First-principles data

When tetragonal ordered Zr$_{0.75}$Ti$_{0.25}$Se$_{2}$ (I-42m) is calculated with MACE-MPA-0 (machine-learned potential) (remark: without LO-TO splitting), the maximum zone-center phonon frequency (no LO-TO splitting) is 239 1/cm. When a free-standing 2D crystal of ZrS$_{2}$ is calculated with r2SCAN meta-GGA (remark: without LO-TO splitting), the maximum zone-center phonon frequency (no LO-TO splitting) is 347 1/cm. When Ru3WO8 (R-3) (+0.8% biaxial strain in the (0001) plane) is calculated with PET-OMAD-S (machine-learned potential), the strain energy is 1.988 meV/atom and the average in-plane normal stress (+ tensile, − compressive) is 4.066 GPa. We ran PBE+U on TiGeO4 (Cmmm) (-2% biaxial strain in the (100) plane) and found that its calculated band gap E$_{g}$ is 1.37 eV. We ran DFT (PBEsol) on trigonal In$_{6}$AgNi$_{3}$ (P3m1) and found that its cell volume per atom is 18.3 Å^3/atom. We ran PET-OMAD-S (machine-learned potential) on Cd2SeS (P4/mmm) (remark: doubtful: it includes the strain energy of another functional's geometry) and found that its E$_{form}$ is -0.49 eV/atom. When zinc-blende GaSb (F-43m) is calculated with DFT (PBE), the arithmetic mean of the Voigt and Reuss shear moduli is 29.20 GPa, the Young's modulus (Voigt–Reuss–Hill average) is 71.74 GPa, the elastic constant C$_{11}$ is 71.48 GPa, the elastic constant C$_{12}$ is 30.31 GPa, the elastic constant C$_{44}$ is 36.91 GPa and the Poisson's ratio from the Hill-averaged bulk and shear moduli is 0.229. In the lab, it shows a shear modulus of 34.2 GPa (isotropic average of measured elastic constants), a Young's modulus of 88 GPa (zincblende, isotropic polycrystal average), a C11 of 88.5 GPa (single crystal, 298 K, adiabatic), a C12 of 40.4 GPa (ZnS type, single crystal, adiabatic), a C44 of 43.22 GPa (single crystal, 300 K) and a Poisson's ratio of 0.31 (zincblende). We ran PET-OMAD-S+D3(BJ) (machine-learned potential) on wurtzite AlN (P63mc) and found that its cell volume per atom is 10.3 Å^3/atom. In experiments on it, the volume is 10.43 Å³/atom (diffraction). We ran HSE06 hybrid DFT on orthorhombic SnPbSSe (Amm2) and found that its calculated band gap E$_{g}$ is 1.13 eV. We ran DFT-LDA on HfZr2S6 (P-3m1) and found that its crystallographic density D$_{x}$ is 5.673 g/cc, its average nearest-neighbour interatomic distance is 2.517 Å, its lattice parameter a is 4.662 Å, its c is 8.602 Å and its mean distance between the sulfur site and the 4 closest atoms is 2.666 Å. When CdSnSeTe (Pmm2) is calculated with PET-OMat-S (machine-learned potential), the cell volume per atom is 30.1 Å^3/atom. We ran DFT (PBE) on monoclinic Zn$_{3}$P$_{2}$O$_{8}$ (C2/c) (ε = +2.4% along [001], all other strain components zero) and found that its average nearest-neighbour interatomic distance is 1.639 Å, its shortest center-to-vertex distance in the P coordination polyhedron is 1.526 Å and its distance from phosphorus to the furthest atom in its first coordination sphere is 1.587 Å. We ran PW91 on tetragonal Ni$_{3}$Pd$_{3}$CoMn (P-4m2) and found that its magnetic moment is 1.10 μ_B/atom. We ran PBEsol+SOC on a free-standing 2D crystal of WSSe (ε$_{biax}$ = +0.8% in plane) and found that its calculated direct band gap is 1.442 eV. When monoclinic Al$_{3}$PAs$_{2}$ (Cm) is calculated with DFT (PBEsol), the cell volume per atom is 22.1 Å^3/atom. When h-BN (+3% [11-20] uniaxial strain) is calculated with rev-vdW-DF2, the cell volume per atom is 9.2 Å^3/atom. Experiment gives unstrained BN (P63/mmc) a volume of 9.04 Å³/atom (diffraction). We ran HSE06 hybrid DFT on a free-standing 2D crystal of ordered GeS$_{1.5}$Se$_{0.5}$ (in the Sn$_{2}$S$_{3}$Se lattice) and found that its calculated direct band gap is 1.483 eV. We ran DFT (PBE) on hexagonal Fe$_{4}$MnTa (P6$_{3}$mc) and found that its magnetic moment is 1.36 μ_B/atom. When tetragonal Mn$_{2}$LaKO$_{6}$ (P4/mmm) (ferromagnetic) is calculated with DFT (PBE), the max. atomic spin moment m$_{s}$ is 2.839 Bohr magnetons. We ran DFT (PBE) on monoclinic ordered WSe$_{1.75}$S$_{0.25}$ (Cm) (under biaxial strain of -1% in the (001) plane) and found that its harmonic mean of the directional hole effective masses is 0.756 m_0. When Li5GaN2Te (P4/mmm) is calculated with HSE06 hybrid DFT, the calculated direct band gap is 1.360 eV. We ran DFT (PBEsol) on CsNiCl3 (R-3m) and found that its E$_{form}$ is -1.20 eV/atom. We ran DFT (PBE) on Ni4CeGe (Cmmm, no. 65) (remark: doubtful) and found that its average DOS within approximately ±0.2 eV of the Fermi level is 1.144 states/eV per atom. When a free-standing 2D crystal of GaBiSnSe$_{4}$ is calculated with HSE03, the calculated direct band gap is 0.936 eV.